Simulation summary

compound & space group & case & method & remark & result & experiment \\
\hline
MgTlH$_{3}$ & Pm$\bar{3}$m & (110) biaxial strain, ε = +3% & PBE & - & min. optical phonon freq. at Γ (imag. as negative) 20.65 cm^-1; average high-frequency dielectric constant 6.784 & - \\
defect chalcopyrite cadmium gallium telluride & - & - & PBE & - & volume per atom 33.7 Å^3/atom & volume = 31.32 Å³/atom (diffraction) \\
Mg$_{4}$Pr$_{5}$Mn$_{2}$ & Pbam & - & PBE & - & cell length a 8.555 Å; unit cell dimension b 19.63 Å; cell length c 3.616 Å & - \\
NiAs-type MoN & P63/mmc & +4.5% uniaxial strain along [11-20] & RPBE & - & theoretical energy gap 0.00 eV & unstrained MoN (hexagonal, ordered, P63mc): band gap = 0 eV (a metal, no gap) \\
Ba2SrTi3O9 & Cmmm & +1.6% uniaxial strain along [100] & SevenNet-l3i5 (machine-learned potential) & - & volume per atom 13.0 Å^3/atom & - \\
LiNi$_{6}$P$_{4}$ & P$\bar{6}$m2 & - & SevenNet-0 (machine-learned potential) & - & heat of formation -0.58 eV/atom & - \\
potassium orthostannate & P$\bar{1}$ & -1.5% biaxial strain in (001), no Poisson relaxation & PBEsol & - & theoretical direct band gap 2.583 eV & - \\
AlBN$_{2}$ & Cm & (001) biaxial strain, ε = -0.5% & HSE06@PBE & - & theoretical energy gap 3.62 eV & - \\
MgSiPAs & R3m & - & PBEsol & - & near-Fermi-level density of states (DOS, window half-width ≈ 0.2 eV) 0.367 states/eV per atom; Fermi velocity averaged over the Fermi surface 3.567 10⁵ m/s & - \\
Cd$_{2}$PI & P3m1 & uniaxial strain ε = +1% along [11$\bar{2}$0] & PBEsol & - & mean lateral strain ε$_{lat}$ -0.335 % & - \\
Na$_{2}$KCrF$_{6}$ & Fm$\bar{3}$m & - & PBE+U & - & total magnetic moment per atom 0.30 μB per atom & - \\
indium(II) telluride & C2/m & - & PBE+D3(BJ) & - & crystal density 6.591 g/cc; average nearest-neighbor distance 2.880 Å; cell length a 12.38 Å; unit cell dimension b 4.456 Å; cell length c 4.716 Å; β (conventional cell) 110.1 ° & InTe (tetragonal, I4/mcm): density = 6.29 g/cm³ \\
BSb & - & sheet, +2% biaxial strain in its plane & SevenNet-0 (machine-learned potential) & without LO-TO splitting & highest Γ-point phonon frequency 428 cm^-1 & - \\
KCrS2 & R-3m & - & MACE-MPA-0 (machine-learned potential) & - & heat of formation -0.94 eV/atom & - \\
ZrTi$_{7}$Si$_{8}$ & Pmmm & - & MACE-MPA-0 (machine-learned potential) & - & heat of formation -0.53 eV/atom & - \\
CoNiCuAl3 & Amm2 & - & optB88-vdW & - & near-Fermi-level density of states (DOS, window half-width ≈ 0.2 eV) 0.421 states/eV per atom & - \\
TaWN$_{2}$ & Pmm2 & (010) biaxial strain, ε = +1% & PET-OMat-S (machine-learned potential) & - & min. optical phonon freq. at Γ (imag. as negative) 141.0 cm^-1 & - \\
ScBiSb$_{2}$Te$_{6}$ & - & atomically thin sheet & PBEsol & - & theoretical energy gap 0.83 eV & - \\
zirconium trisulphide & - & atomically thin sheet & r2SCAN & - & E$_{vac}$ − E$_{VBM}$ 6.23 eV & - \\
Co$_{4}$GeSi$_{3}$ & R3 & at p = 6 GPa & PET-OMAD-S+D3(BJ) (machine-learned potential) & - & volume per atom 10.3 Å^3/atom & - \\
MoWO$_{6}$ & P4mm & - & GLLB-SC & doubtful & m$_{h}$* (harmonic average over directions) 1.867 m₀ & - \\
Pd2RuIrGe2 & P-6m2 & - & LDA & doubtful: it includes the strain energy of another functional's geometry & heat of formation -0.18 eV/atom & - \\
hcp elemental ruthenium & - & (10$\bar{1}$0) biaxial strain, ε = -1.6% & PET-OMat-S (machine-learned potential) & - & E$_{strain}$ 14.08 meV atom⁻¹; direction-averaged in-plane stress σ$_{ip}$ (positive for tension) -10.71 GPa & - \\
tungstic oxide & P$\bar{4}$2$_{1}$m & (001) biaxial strain, ε = +2% & PET-OMat-S (machine-learned potential) & doubtful & E$_{strain}$ 14.30 meV atom⁻¹; direction-averaged in-plane stress σ$_{ip}$ (positive for tension) 6.739 GPa & - \\
HfPtS2Se2 & P-3m1 & - & HSE06@PBE & - & theoretical energy gap 0.72 eV & - \\
MnSiN2 & Pna21 & - & PBE0 & - & theoretical energy gap 4.68 eV & band gap = 3.5 eV (powder, diffuse reflectance) \\
indium gallium zinc oxide & R3m & (0001) biaxial strain, ε = -1.5% & PBE & - & volume per atom 11.9 Å^3/atom & - \\
Li$_{2}$CoVF$_{7}$ & Imma & - & PBE+U & - & volume per atom 12.3 Å^3/atom & - \\
Zn$_{8}$S$_{7}$Se & P3m1 & - & Stillinger-Weber (force field) & - & volume per atom 20.2 Å^3/atom & - \\
GaAl3P2Sb2 & P-4m2 & +3% biaxial strain in the (001) plane & PBE & - & theoretical energy gap 0.68 eV & - \\
MgAg$_{2}$ & Immm & - & PBE+D3(BJ) & - & near-Fermi-level density of states (DOS, window half-width ≈ 0.4 eV) 0.303 states/eV per atom & - \\
CuCrTe$_{2}$ & P$\bar{3}$m1 & - & rSCAN & - & near-Fermi-level density of states (DOS, window half-width ≈ 0.2 eV) 0.282 states/eV per atom; Fermi velocity averaged over the Fermi surface 4.567 10⁵ m/s; spin polarization P close to the Fermi level 68.23 %; maximum atom-resolved spin moment 3.392 μ_B & - \\